Calculated properties

BiAg$_5$F$_8$ (space group C2/m), at the lattice parameters of Ag$_5$InF$_8$ by HSE -> calculated band gap 3.20 eV
BaSrCa2P2O (space group I4mm), +1% [001] uniaxial strain, lateral dimensions fixed by r²SCAN+rVV10 -> calculated band gap 1.12 eV
beta-SrGeP$_2$O$_8$, +1% [010] uniaxial strain by HSE -> calculated band gap 6.37 eV
RuMgO$_4$ (space group Pnc2), biaxially strained by -0.8% in the (001) plane by DFT-LDA -> calculated band gap 0.00 eV
Sr$_3$Ba$_3$As$_2$PBr$_3$ (space group Cm) by r²SCAN -> calculated band gap 1.63 eV
ordered InAs$_{0.5}$Sb$_{0.5}$ (space group C2/m) by HSE -> calculated band gap 0.00 eV; vs observed: InAs0.5Sb0.5 (alloy, zinc blende, F-43m): band gap 0.11 eV (film, 5 K, magneto-infrared transmission)
Cr$_2$LaSi$_2$C (space group P4/mmm), +1% [001] uniaxial strain by HSE -> calculated band gap 0.00 eV
W$_2$Y$_2$O$_9$ (space group P$\bar{1}$) by HSE -> calculated band gap 4.43 eV
LiLuO$_2$ (space group P6$_3$/mmc) by optB88-vdW+U -> calculated band gap 2.90 eV
CsAgAsCl6 (space group C2), +1% uniaxial strain along [001], other dimensions held by GGA-PBEsol -> calculated band gap 0.00 eV
TiW4 (space group R-3m), on the lattice of TiTa4 by HSE -> calculated band gap 0.00 eV
Fe$_3$Ta$_2$Sc (space group P4/mmm) by EV93 -> calculated band gap 0.00 eV